## tetragonal ordered K0.5Rb0.5HF2 [I422], at p = 8 GPa
r2SCAN meta-GGA results
a-axis lattice constant: 5.452 Å
c-axis lattice parameter: 6.537 Å
crystallographic density Dx: 3.463 g/cc
mean nearest-neighbour distance: 1.507 Å
shortest H–neighbor distance in the first coordination shell: 1.126 Å
largest H–ligand distance in the first coordination shell: 1.126 Å

## tetragonal BaWSe4 [I4_1/amd], -2% equibiaxial strain in (001)
r2SCAN meta-GGA results
a-axis lattice constant: 10.12 Å
c-axis lattice parameter: 8.312 Å
crystallographic density Dx: 4.976 g/cc
mean nearest-neighbour distance: 2.470 Å
shortest Ba–neighbor distance in the first coordination shell: 3.281 Å
largest Ba–ligand distance in the first coordination shell: 3.341 Å

## wolframite-type nickel molybdate, -1% equibiaxial strain in (010)
HSE06 hybrid DFT results
remark: not the ground state
a-axis lattice constant: 4.558 Å
cell length b: 5.744 Å
c-axis lattice parameter: 4.801 Å
crystallographic density Dx: 5.777 g/cc
mean nearest-neighbour distance: 1.841 Å
shortest Ni–neighbor distance in the first coordination shell: 2.020 Å

## monoclinic fergusonite lutetium niobate
r2SCAN meta-GGA results
a-axis lattice constant: 7.010 Å
cell length b: 10.83 Å
c-axis lattice parameter: 5.053 Å
crystallographic density Dx: 7.744 g/cc
mean nearest-neighbour distance: 1.945 Å
β angle of the conventional unit cell: 132.1 °
expt.: a = 6.981, b = 10.827, c = 5.041 Å (single crystal, single-crystal X-ray diffraction, on the paper's own axes)

## In4NSbPAs [Cm], -0.75% uniaxial strain along [010]
r2SCAN meta-GGA results
a-axis lattice constant: 13.73 Å
cell length b: 4.119 Å
c-axis lattice parameter: 7.266 Å
crystallographic density Dx: 5.759 g/cc
mean nearest-neighbour distance: 2.419 Å
shortest P–neighbor distance in the first coordination shell: 2.543 Å

## La2MnCoSi6 [Amm2]
r2SCAN meta-GGA results
a-axis lattice constant: 5.928 Å
cell length b: 5.912 Å
c-axis lattice parameter: 9.750 Å
crystallographic density Dx: 5.445 g/cc
mean nearest-neighbour distance: 2.431 Å
shortest Si–neighbor distance in the first coordination shell: 2.247 Å

## rhombohedral Zn7Se2Te5 [R3m]
r2SCAN meta-GGA results
a-axis lattice constant: 4.239 Å
c-axis lattice parameter: 72.55 Å
crystallographic density Dx: 5.532 g/cc
mean nearest-neighbour distance: 2.562 Å

## orthorhombic MnFe2Al3 [Cmmm]
r2SCAN meta-GGA results
a-axis lattice constant: 5.019 Å
cell length b: 8.785 Å
c-axis lattice parameter: 4.211 Å
crystallographic density Dx: 4.428 g/cc
mean nearest-neighbour distance: 2.518 Å
average distance d_avg from Al to the 6 nearest atoms: 2.549 Å